DFT results

| crystal | symmetry | case | theory | remark | result | experiment |
|---|---|---|---|---|---|---|
| wurtzite GaN with Mg on 8.33% of the cation sites and Zr on 8.33% of the cation sites | - | stress-free, one quasi-random Ga40Mg4Zr4N48 cell, uniform polarization reversal through the layered hexagonal structure | r2SCAN+rVV10 | - | volume per cation site (at the transition state) 22.82 Å³; c/a ratio (at the transition state) 1.386; calculated band gap (at the transition state) 1.77 eV | - |
| interstitial O at the Σ5 (210)[001] symmetric tilt grain boundary in CsCl-type NiAl | - | one solute atom per 0.73 nm² | r2SCAN | not checked against measurements; the host has moments that may be an artifact | Rice-Wang change in the work of separation per solute atom (negative if embrittling) (solute left where the cleavage finds it) -0.82 eV; change in the work of separation per area (solute left where the cleavage finds it) -0.18 J/m²; free-surface segregation energy from an interstitial site in bulk NiAl (negative if bound) (solute left where the cleavage finds it) -3.04 eV | - |
| Si-O bond-breaking step in wet etching of low-k SiCOH (modeled by the Si(CH3)(OH)2-OH cluster) by HF in water | - | 3 further explicit waters, etchant at 1 mol/L, associative path | r2SCAN-D4/SMD//B3LYP-D4 | this method missed its lab check; in ωB97M-V/SMD it lies below a neighboring minimum, so is no barrier from that side | Gibbs energy of the second transition state relative to the separated reactants (2 H transfers, 25 °C) 52.4 kJ/mol; Gibbs energy of the third transition state relative to the separated reactants (Si-O breaks, 25 °C) 28.2 kJ/mol | - |
| a-SiCN:H (21 at.% H, Si46N32C26H28) | - | reaction Si-C + NH3 → Si-NH2 + H-C of one molecule with one Si-C bond, at one 1.91 Å bond picked as typical, with the attacked Si bonded to 2 N and 2 C, and the leaving C to 4 Si at angles of 98°, 118° and 137° to the bond | r2SCAN+rVV10 | the glass is a bond-switching model; other bonds change too; this glass's gap and easiest reactions may be those of defects | zero-point correction to the reaction energy (from the free gas and the empty glass) 0.17 eV | - |
| hydroxylated monoclinic ZrO2(-111), with 4.5 bridging OH per nm² | - | reaction MoOF4 → MoOF3* + F*, 1.33 nm² cell | rev-vdW-DF2//r2SCAN+rVV10 | not checked against measurements | reaction energy (from the separated reactants to the adsorbed products) -1.43 eV | - |
| pair of neutral Ti and Ru atoms in vacuum | - | lowest electronic state found, relative to the separate atoms | scalar-relativistic ωB97M-V | not checked against measurements | interaction energy (0.25 Å apart) 9977.2 eV; interaction energy (0.3 Å apart) 6636.4 eV; interaction energy (0.35 Å apart) 4438.5 eV; interaction energy (0.4 Å apart) 3091.0 eV; interaction energy (0.45 Å apart) 2222.6 eV; interaction energy (0.5 Å apart) 1634.6 eV | - |
| P42/nmc-phase Hf0.5Zr0.5O2 whose cation sites are 6.25% Yb and whose O sites are 1.56% vacant, the vacancies compensating the dopant | - | stress-free, one quasi-random Hf15Zr15Yb2O63 cell | HSE06 | not checked against measurements; 4f levels left out | calculated band gap (counting any defect levels) 5.81 eV | - |
| hafnon (hafnium silicate) | - | Si on the Hf site (Si_Hf), charge -1, C1 symmetry | RPBE at r2SCAN's lattice | - | mean distance from Si to 3 O neighbours (for the defect's Si) 1.821 Å | - |
| wurtzite Al0.83Sc0.17N with 8.33% Gd on the cation sublattice | - | stress-free, one quasi-random Al36Sc8Gd4N48 cell | HSE06 | the same calculation in r2SCAN+rVV10 missed its lab check | electromechanical coupling kt² 14.1 % | - |
| the reaction Rh(EtCp)(chd)* → Rh(cyclo[C(CHCH3)CHCHCHCH])(chd)* + H* on Rh(111) precovered with 10.2 H per nm² | - | 1.57 nm² cell, chd: 1,3-cyclohexadiene | r2SCAN+rVV10//rev-vdW-DF2 | the same calculation in rev-vdW-DF2 missed its lab check on clean surfaces' barriers; any barrier to entering the layer is left out; the slab's lower magnetic state isn't used | energy of the transition state relative to the gas-phase reactant -1.43 eV | - |
| adsorbed NbBr4 on Si-terminated NbSi2(10-12) | - | - | detailed balance with unit sticking on r2SCAN+rVV10//rev-vdW-DF2 | the same calculation in rev-vdW-DF2 missed its lab check on binding energies | log10 of the desorption rate constant in s⁻¹ (200 °C) -15.8; log10 of the desorption rate constant in s⁻¹ (300 °C) -9.9; log10 of the desorption rate constant in s⁻¹ (400 °C) -5.7 | - |
| the gas-phase dissociative ionization e⁻ + GaMe2(acac) → GaMe(acac) + CH3⁺ + 2 e⁻ | - | acac: acetylacetonato | B2GP-PLYP-D3(BJ)//ωB97X-D3(BJ) | not checked against measurements | thermochemical threshold energy at 0 K 13.11 eV | - |
| atomic O adsorbed on bare zinc-blende ZnS(110) | - | coverage 0.82 per nm² | r2SCAN+rVV10 | a bond of the surface opens | deformation energy of the surface 1.00 eV; interaction energy of the deformed adsorbate and surface -4.00 eV; nonlocal dispersion term of the adsorption energy -0.07 eV; zero-point energy change on adsorption 0.08 eV; highest harmonic wavenumber of the adsorbate 811 cm-1 | - |
| dissociation of PdI2 into PdI and I in the gas phase | - | - | PBE0-D3(BJ)//ωB97X-D3(BJ) | not checked against measurements; includes a large, rough spin-orbit shift | bond dissociation energy at 0 K 1.62 eV | - |
| Hf0.5Zr0.5O2 (polar orthorhombic Pca2₁) doped with Mg on 3.12% of the cation sublattice and charge-balanced by vacancies on 1.56% of O sites | - | (001) film at +2% biaxial strain, one quasi-random Zr16Hf15MgO63 cell, lowest unconstrained path found for polarization reversal in 32 formula units | LDA | not checked against measurements; the path passes a structure below both polar states; its saddle is one of uniform reversal | switching barrier 22.8 meV per formula unit | - |
| low-density amorphous InGaZnO4 (5.53 g/cm³) | - | O atom (of a hydroxyl; neighbours Ga at 1.93 Å (which has 4 O), Zn at 2.03 Å (5 O); H at 0.968 Å; 0.97 Å from the defect) at interstitial H (charge -1; as a hydroxyl; nearest metals Ga at 2.4 Å, Zn at 2.5 Å, In at 3.1 Å, Ga at 3.4 Å and Zn at 3.6 Å) | HSE06 ΔSCF on r2SCAN geometries | a learned potential made the glass; metals trap two of the electrons, and in HSE06 such forms are almost never as stable as charge +1; includes a lasting rearrangement of the glass; without the cell's charged background, about 0.2 eV higher per unit of positive charge | core-level O 1s binding-energy shift (relative to its element's mean in the defect-free film) 2.13 eV | - |
| adsorbate-free GaSb(110) | - | reaction Bi (adatom) + Sb (top layer) → Bi (top layer) + Sb (adatom) (an adatom's exchange into the top layer), 1.58 nm² cell | rev-vdW-DF2//r2SCAN+rVV10 | not checked against measurements | reaction energy 0.21 eV | - |
| V_O–H complex near the a-HfO2/a-InGa3Zn2O8 interface | - | 0.7 Å into the amorphous InGa3Zn2O8 from interface 1 | HSE06 | one site in one model; the passivant doesn't stay bonded at the defect | net spin moment (charge state +1) 0.00 μB; length of the H atom's shortest bond, to O (charge state +1) 0.963 Å; intrinsic atomic orbital (IAO) charge of the H atom (charge state +1) 0.39 e | - |
| reaction Ru(C2H5)Cp(CO)2* → Ru(cyclo[CCHCHCHCH])(C2H5)(CO)2* + H* on Ru(0001) precovered with 3.8 NH per nm² | - | 1.59 nm² cell | harmonic transition-state theory on optB88-vdW//rev-vdW-DF2 | the same calculation in rev-vdW-DF2 missed its lab check on clean surfaces' barriers; the barrier may be too high, as the path starts above the reactants' lowest state; may be too fast, as any rise to the separated fragments isn't counted | log10 of the forward rate constant in s⁻¹ (200 °C) 7.5; log10 of the forward rate constant in s⁻¹ (300 °C) 8.4; log10 of the forward rate constant in s⁻¹ (400 °C) 9.1; log10 of the reaction probability per collision from the gas (300 °C, if the layer doesn't block it) 0.0 | - |
| dried a-SiO2 slab with a free OH coverage of 1.4 nm⁻² and strained Si exposed at the surface | - | O atom (in C5H9O2; bonded to C, and to Si of the surface) of reacted tBuCOOH (split into C5H9O2 (on Si) and H (on O)), coverage 0.69 per nm² | r2SCAN+rVV10 | one small patch, and a learned potential made the glass; the surface is metastable, as it has a lower form; other products may be lower | bond length O-C 1.35 Å; bond length O-Si (to the surface) 1.66 Å; height above the adsorbate-free surface's top heavy atom -0.1 Å | - |
| polar orthorhombic (Pca21) ZrO2 with Ge on 6.25% of the cation sites | - | (111) film at +1% biaxial strain, one quasi-random Zr30Ge2O64 cell, single domain, axis 1 the long one and 3 along the polarization as counted from fluorite | LDA | not checked against measurements | elastic constant C11 325 GPa; elastic constant C22 373 GPa; elastic constant C33 377 GPa; elastic constant C23 133 GPa; elastic constant C13 108 GPa; elastic constant C12 130 GPa | - |
| a regular Si-O bond near the interface of amorphous SiO2 on amorphous InGaZnO4 (model 2) | - | 0.8 Å into the amorphous SiO2 from interface 2, total charge 0, reaction: Si-O + H2 → Si-H + H-O | HISS + transition-state theory with a kT/h prefactor | one path at one site in one model; an end point may not be fully relaxed; more than one step, with one saddle converged; not checked against measurements | log10 of the zero-point-corrected reverse rate per second (at 125 °C) 9.7; log10 of the zero-point-corrected reverse rate per second (at 400 °C) 11.2 | - |
| the reaction Cu(iPr-amd)* + H* → Cu* + HiPr-amd* on Cu(111) | - | HiPr-amd: N,N'-diisopropylacetamidine, iPr-amd: N,N'-diisopropylacetamidinate | RPBE//rev-vdW-DF2 | the saddle is only one stage's, and another may be higher; DFT didn't follow the whole path | activation barrier from the separately adsorbed reactants 0.99 eV | - |
| fluorine-modified amorphous HfO2 (bare starting surface, 10.0 substitutions/nm², each replacing one O with 2 F) | - | 1.20 nm² cell | HSE06//r2SCAN+rVV10 | a rebuilt layer, which a real surface needn't reach; one patch of a glass that a learned potential made; the slab may be too thin | shift of the vacuum level from the unmodified surface (against the potential deep in the slab) 1.99 eV | - |
| cerium-doped Hf0.5Zr0.5O2 in the polar Pca2_1 phase, Ce on 6.25% of cation sites | - | (111) film at +3% biaxial strain, one quasi-random Hf15Zr15Ce2O64 cell, uniform polarization reversal through the tetragonal structure | r2SCAN+rVV10 | not checked against measurements; the tetragonal structure is no minimum here, so the path may pass by others | switching barrier 19.4 meV per formula unit; energy of the reversed state relative to the start, with the dopants left in place -9.1 meV per formula unit; spontaneous polarization (half the charge switched along c) 40.6 μC/cm²; spontaneous polarization (normal to the film) 22.9 μC/cm² | - |
| tungsten (W) | Im-3m | in tension along [211], other stresses relaxed | r2SCAN | - | distance between the W-W neighbours that the load stretches most (at 0% tensile strain) 2.743 Å; distance between the W-W neighbours that the load stretches most (at 1% tensile strain) 2.767 Å; distance between the W-W neighbours that the load stretches most (at 2.5% tensile strain) 2.804 Å; distance between the W-W neighbours that the load stretches most (at 5% tensile strain) 2.869 Å; distance between the W-W neighbours that the load stretches most (at 7.5% tensile strain) 2.932 Å; distance between the W-W neighbours that the load stretches most (at 10% tensile strain) 2.995 Å | - |
| α-germanium | - | Nb at a substitutional site (Nb_Ge), net spin 1 μB at charge 0 and 2 μB at charge -1 | HSE06 | such values missed their lab check | emission width at 0 K (electron capture at charge 0) 0.05 eV; emission width at 0 K (hole capture at charge -1) 0.05 eV | - |
| dissociation of GeCl2I2 into GeCl2I and I in the gas phase | - | - | r2SCAN-D4//ωB97X-D3(BJ) | not checked against measurements | bond dissociation energy at 0 K 2.33 eV | - |
| zinc blende GaN with Sc on 66.7% of the cation sites | - | stress-free, one quasi-random Sc32Ga16N48 cell | HSE06 on r2SCAN+rVV10 geometries | not checked against measurements | energy relative to the wurtzite phase 171.6 meV per formula unit | - |
| zinc-blende indium phosphide | - | interstitial O (O_i), neutral | r2SCAN + T-matrix | not checked against measurements; rough, as an atom is too loosely held to be harmonic | resonant phonon-scattering frequency 0.90 THz | - |
| interstitial Li atom in borosilicate glass with a B:Si ratio of 4:15 | - | charge +1, mean over cells | r2SCAN | the glass is a bond-switching model | Bader charge of Li (at the transition state of migration) 0.92 e; net spin moment (at the transition state of migration) 0 μB; distance from Li to its nearest atom (at the transition state of migration) 1.92 Å; strain energy of the glass (at the transition state of migration) 0.63 eV | - |
| CaNiGe | P4/nmm | - | r2SCAN | - | lattice constant a 4.164 Å; lattice constant c 6.602 Å | a = 4.193, c = 6.626 Å (X-ray diffraction) |